Computed values

Within MACE-MPA-0 (machine-learned potential), the neutral Vac_O defect in layered lithium niobite (pure-element reservoirs, 32-atom supercell) is found to have an E_form of 5.49 eV.
Within DFT-LDA, a two-dimensional structure of Br3 Cl3 Cr1 Ti1 (remark: doubtful: it includes the strain energy of another functional's geometry) is found to have a mixing energy relative to isostructural TiCrCl6 and TiCrBr6 sheets of -4.232 meV atom⁻¹.
When SrHfO3 (orthorhombic perovskite, Pnma) is measured, the density is 7.6 g/cm³. SrHfO3 (strontium hafnium oxide) (space group P4/mbm, No. 127) was studied in DFT (PBE), where its cell parameter a equals 5.781 angstrom, its c equals 4.169 angstrom, its density equals 7.486 g/cm³, its nearest-neighbor distance averaged over all atoms equals 2.197 angstrom and its mean nearest-neighbour (NN) distance of strontium for a coordination number of 8 equals 2.767 angstrom.
Hf2ZrS6 (space group C2/m) was studied in PBE0@PBE, where its theoretical band gap equals 2.33 eV.
Within DFT (PBEsol), the (110) facet of ordered Ge0.5Si0.5O2 (space group C2221, No. 20) (d_slab = 15.0 Å) is found to have a nearest-neighbor distance averaged over all atoms of 1.646 angstrom, a film thickness (nucleus to nucleus) of 13.88 angstrom and a minimum atomic pair distance r_min of 1.604 angstrom.
Within GFN1-xTB (tight binding), ordered AlAs0.75P0.25 (space group Pm-3m, No. 221) is found to have an isotropic shear modulus μ (Hill approximation) of 37.13 GPa, an E_Hill of 98.13 GPa, a highest phonon frequency at q = 0 for the cell used in the calculation of 280.6 cm-1, an AlAs–AlP mixing energy (Fm-3m endmembers as reference) of -31.45 meV atom⁻¹, a VRH Poisson's ratio of 0.321 and a polycrystalline P-wave velocity of 5.565 km/s.
Within revTPSS, P substituting for O (next to 1 Nb) in B-Nb2O5 (space group C2/c) (1 in 20) (remark: doubtful) is found to have a total spin magnetic moment of the cell of 0.452 μ_B and a largest on-site spin moment of 0.171 μ_B.
The neutral Vac_B defect in a sheet of BP (boron monophosphide) (calculated in a cell of 32 atoms) was studied in DFT-LDA, where its total spin magnetic moment of the cell equals 1.002 μ_B and its largest on-site spin moment equals 0.234 μ_B.
The (110) facet of zincblende cadmium(II) telluride (space group F-43m, No. 216) (d_slab = 9.4 Å) was studied in DFT (PBE), where its surface energy equals 0.20 J/m2.
Within PET-OMat-S (machine-learned potential), Br substituting for S in NbWS2Se2 (space group P-6m2) (1 in 8) (remark: doubtful: it includes the strain energy of another functional's geometry) is found to have a substitutional energy of 1.19 eV.
The (11-20) facet of Na1 Nb1 O2 (space group P63/mmc, No. 194) (d_slab = 7.4 Å) was studied in DFT (PBE), where its nearest-neighbor distance averaged over all atoms equals 2.103 angstrom, its film thickness (nucleus to nucleus) equals 6.730 angstrom and its minimum atomic pair distance r_min equals 1.915 angstrom.
A two-dimensional structure of Pt1 Se4 Sn1 was studied in HSEsol, where its EA equals 4.54 eV.
ordered W0.5Mo0.5Si2 (space group P4/mmm, No. 123) was studied in DFT (PBE), where its mean density of states in a window of roughly ±0.2 eV centred on EF equals 0.086 states/eV per atom.
In the lab, In (I4/mmm) shows a mean surface energy of 0.674 J/m² (high temperature, near melting point). The (111) facet of In (indium metal) (space group Im-3m, No. 229) (d_slab = 7.7 Å) was studied in WC (remark: doubtful: it includes the strain energy of another functional's geometry), where its surface energy equals 0.45 J/m2.
Within DFT-LDA, the As_Se defect in a sheet of S1 Se1 Si1 (1/12 substitution) is found to have a theoretical largest energy gap near the Fermi level of 0.241 eV and a theoretical HOMO-LUMO energy gap ΔEHL of 0.000 eV.
Co1 Ge1 Ni1 Si1 (space group Pmm2, No. 25) was studied in PET-OMat-S (machine-learned potential) (remark: doubtful: it relaxed to a cell whose proportions differ from the given one's by over 8%; without LO-TO splitting), where its highest-frequency Γ mode without LO–TO splitting equals 356 cm-1.
Within DFT (PBEsol), the (001) surface of Mg2MnB6 (space group C2/m) (18.4 Å film) is found to have a mean density of states in a window of roughly ±0.2 eV centred on EF of 0.319 states/eV per atom, a spin polarization near the Fermi level of 3.83 % and a largest on-site spin moment of 2.384 μ_B.
Experiment gives bulk Sb2 Se1 Te2 (R-3m) a band gap of 0.34 eV (296 K, optical transmission). A two-dimensional structure of Sb2 Se1 Te2 (space group R3m, No. 160) (thickness of 2 layers) was studied in HSEsol, where its theoretical direct gap Eg,dir equals 0.579 eV.
Within PET-MAD-S 1.6 (machine-learned potential), the (110) facet of Ga1 Li2 Pd1 (space group F-43m, No. 216) (d_slab = 6.4 Å) is found to have a surface energy of 0.96 J/m2.
Measurements on Li (Im-3m) find a work function of 2.93 eV. Within DFT (r2SCAN), the (001) facet of Li (elemental lithium) (space group Fm-3m, No. 225) (d_slab = 12.9 Å) is found to have an E_vac − EF of 3.19 eV.
Within SevenNet-l3i5 (machine-learned potential), the (11-20) surface of LaAgO2 (space group R-3m) (7.6 Å film) is found to have a surface energy of 0.60 J/m2.
Within DFT (PBEsol), the Li_Cu defect (next to 9 Cu and 3 Ni) in Ag1 Cu2 Ni1 (space group P21/m, No. 11) (dopant: Li, 6.25%) is found to have a mean density of states in a window of roughly ±0.4 eV centred on EF of 0.585 states/eV per atom.
Within DFT (PBEsol), the (100) facet of B19 WIr (d_slab = 6.7 Å) is found to have a mean density of states in a window of roughly ±0.2 eV centred on EF of 0.938 states/eV per atom.
SnPtS2Se2 (space group C2/m) was studied in PBE+D3(BJ), where its mean interlayer spacing ⟨d⟩ equals 5.738 angstrom.
Within DFT (PBE), the neutral Vac_Nb defect in Mo1 Nb1 S4 (space group P-6m2, No. 187) (pure-element reservoirs, 24-atom supercell) (remark: doubtful: it includes the strain energy of another functional's geometry) is found to have an E_form of 5.30 eV.
Measurements on InN (P63mc) find a = 3.548 Å (hexagonal, unstrained). Within DFT (r2SCAN), wurtzite indium mononitride is found to have a cell parameter a of 3.551 angstrom and a c of 5.728 angstrom.
The (100) facet of orthorhombic ruthenium diboride (d_slab = 14.2 Å) was studied in DFT (r2SCAN), where its E_vac − EF equals 5.04 eV.
Al4 La1 O12 Y3 (space group Im-3m, No. 229) was studied in DFT (PBEsol) (remark: doubtful: the cell and its end members may not have kept one structure), where its LaAlO3–YAlO3 mixing energy (Pm-3m endmembers as reference) equals 2.803 meV atom⁻¹.
In experiments on Hf0.5Ti0.5O2 (orthorhombic, Pbcn), the optical gap is 3.42 eV (film, annealed, indirect allowed transition, XPS Hf:Ti 0.38:0.62, optical absorption). The (100) facet of ordered Hf0.5Ti0.5O2 (space group Pmn21, No. 31) (d_slab = 7.8 Å) was studied in HSEsol, where its theoretical band gap equals 5.48 eV.
ordered Sc0.5Al0.5N (space group P4/mmm, No. 123) was studied in DFT (PBEsol), where its cell parameter a equals 3.037 angstrom, its c equals 4.315 angstrom, its density equals 4.171 g/cm³, its nearest-neighbor distance averaged over all atoms equals 2.147 angstrom and its minimum atomic pair distance r_min equals 2.147 angstrom.
Within PBE+D3(BJ), the neutral Vac_Se defect (site 2 of 5) in Bi6 Se5 Te1 (space group P3m1, No. 156) (pure-element reservoirs, 36-atom supercell) is found to have an E_form of 1.91 eV.
Within SevenNet-0 (machine-learned potential), ordered Mg0.25Zn0.75O (space group Cm, No. 8) is found to have a volume per atom of 12.4 Å3/atom.